First-principles data

orthorhombic Pt2AlGe (Pmc21) | LDA (remark: doubtful: it includes the strain energy of another functional's geometry) | alloy formation enthalpy from the Pnma parent compounds PtGe and PtAl -24.81 meV atom⁻¹
orthorhombic V5Pd (Cmmm), uniaxially strained by -2.25% along [001] | r2SCAN+rVV10 | calculated band-gap energy 0.00 eV
trigonal Mo4STe7 (P3m1), uniaxially strained by -2% along [0001] | rVV10 | calculated band-gap energy 0.00 eV
monoclinic InAlSSe (Pm) | vdW-DF-cx | calculated band-gap energy 1.11 eV
orthorhombic ZrTiZn4 (Pmmm) | HSE06 | density of states within about 0.2 eV of the Fermi energy 0.535 states/eV per atom
trigonal BaPbBO3Br (P3), biaxially strained by -2.4% in the (0001) plane | r2SCAN | strain energy 6.814 meV atom⁻¹ | average in-plane normal stress (+ tensile, − compressive) -1.971 GPa
GaAsSiSe (P3m1) | PBEsol0 | calculated minimum vertical band gap 2.372 eV
monoclinic SnSi6C (Pm), (100) biaxial strain, ε∥ = -2.25%, ε⊥ = 0 | HISS | strain energy 15.58 meV atom⁻¹ | average in-plane normal stress (+ tensile, − compressive) -6.796 GPa
tetragonal AcZn2PN4 (I-42m), biaxially strained by +2.25% in the (100) plane | SCAN0 | calculated band-gap energy 3.46 eV
spinel ZnGa2O4 (Fd-3m) | PET-OMat-S (machine-learned potential) (remark: without LO-TO splitting) | highest optical phonon frequency at Γ 659 cm^-1 [measured: highest zone-centre phonon = 706 cm⁻¹ (powder, Raman)]
BaRuAs (P4/nmm), +2% biaxial strain in the (001) plane | r2SCAN | lowest zone-center optical phonon frequency (negative if imaginary) 62.01 cm^-1
rhombohedral MgZnO2 (R3m), at 5 gigapascals | r2SCAN | average volume per atom 11.4 Å^3/atom